Computed values

Q: What does HSE06@PBE give for rhombohedral Cs2ZrBr3I3 (R3m, No. 160)?
A: The theoretical band gap is 3.3 eV.

Task: estimate the PET-OMat-S (machine-learned potential) result for rhombohedral Cs4MnNi3F12 (R-3m, No. 166).
Answer: lowest optical phonon at the zone centre (negative if imaginary) 59.12 cm⁻¹

Q: What does vdW-DF-cx give for alpha-titanium (remark: without LO-TO splitting)?
A: The top optical phonon is 193 cm⁻¹.

Task: estimate the PBE+D3(BJ) result for trigonal PbSiCl6 (P312, No. 149) (applied [11-20]–[0001] shear of +2.25%).
Answer: theoretical smallest direct gap 3.591 eV

Task: estimate the PET-MAD-S 1.6 (machine-learned potential) result for tetragonal Zr3Nb2C5 (I4/mmm, No. 139) (remark: without LO-TO splitting).
Answer: top optical phonon 617 cm⁻¹

Q: What does GFN1-xTB (tight binding) give for rhombohedral Si7C4Ge3 (R3m, No. 160) (at 1 gigapascals)?
A: The volume is 16 Å³ per atom.

Q: What does DFT (PBEsol) give for monoclinic AlTaO4 (aluminum orthotantalate) (C2/m, No. 12) (-0.75% strain applied along the [010] axis)?
A: The theoretical smallest direct gap is 4.426 eV.

Q: What does DFT (PBE) give for hcp cobalt metal (+1% strain applied along the [0001] axis)?
A: The density of states within about 0.2 eV of the Fermi level is 0.835 states/eV per atom, the mean Fermi velocity is 3.822 10⁵ m/s, the spin polarisation near the Fermi level is -64.95 % and the largest spin moment on one atom is 1.681 μB.
Experimentally, unstrained Co (P63/mmc) has an ordered moment of 1.71 μB (powder, for Co).